Computed values

Calculations on W2MoO7 (space group P-1) with r2SCAN+U+rVV10 yield a V/N of 12 Å³/atom.
Calculations on CsCl-type CaPd (space group Pm-3m) with r²SCAN yield a V/N of 22 Å³/atom.
Calculations on CoInTeO5 (space group P21/c) with r2SCAN+U+rVV10 yield a V/N of 12 Å³/atom.
With HSE06, we obtain for Nd2TiVO6 (space group P21/c, No. 14) a V/N of 12 Å³/atom.
Calculations on ordered NiTe0.5S0.5 (space group P-6m2, No. 187) with r2SCAN+rVV10 yield a V/N of 17 Å³/atom.
With r2SCAN+rVV10, we obtain for Th2Co3P2N2 (space group I4mm, No. 107) a V/N of 14 Å³/atom.
Calculations on SnGeS3 (space group P21/c, No. 14) with rev-vdW-DF2 yield a V/N of 24 Å³/atom. Measurements on it find a volume of 24.47 Å³/atom (diffraction).
With r2SCAN+U, we obtain for B-V2O5 (space group C2/c) a V/N of 10 Å³/atom. In experiments on V2O5 (Pmmn), the volume is 12.91 Å³/atom (diffraction).